| Compound | Space group | System | Method | Volume [Å³ per atom] | measured |
|---|---|---|---|---|---|
| TaNb2WTe8 | Imm2 | - | r2SCAN+rVV10 | 26.7 | - |
| Ni2CuIn4 | R-3m | - | SevenNet-0 (machine-learned potential) | 19.0 | - |
| In2W3O12 | Pbcn | +3% biaxial strain in the (001) plane | DFT (r2SCAN) | 19.5 | unstrained In2W3O12 (Pbcn): volume 18.38 Å³/atom (diffraction) |
| Ag2CuAlSe4 | I-4 | +2.4% uniaxial strain along [001] | PET-MAD-S 1.6 (machine-learned potential) | 23.9 | - |
| Ga4NAs2P | R3m | - | DFT (PBEsol) | 19.1 | - |
| ordered Mg0.5Cd0.5S | P-4m2 | - | DFT (r2SCAN) | 24.0 | - |
| BaSrScHfO6 | F-43m | - | hybrid DFT (HSE06) | 14.3 | - |
| TiTaCo3Ag | R3m | - | DFT (r2SCAN) | 14.1 | - |
| NiGa3 | P42/mnm | - | PET-OMat-S (machine-learned potential) | 16.5 | - |
| beta-V2O5 | P21/m | - | rev-vdW-DF2 | 11.5 | V2O5 (Pmmn): volume 12.65 Å³/atom (diffraction) |
| Au5Ag4Sb | P3m1 | - | PET-OMat-S (machine-learned potential) | 21.1 | - |
| MgAl2HfO6 | R3 | - | DFT (PBEsol) | 9.7 | - |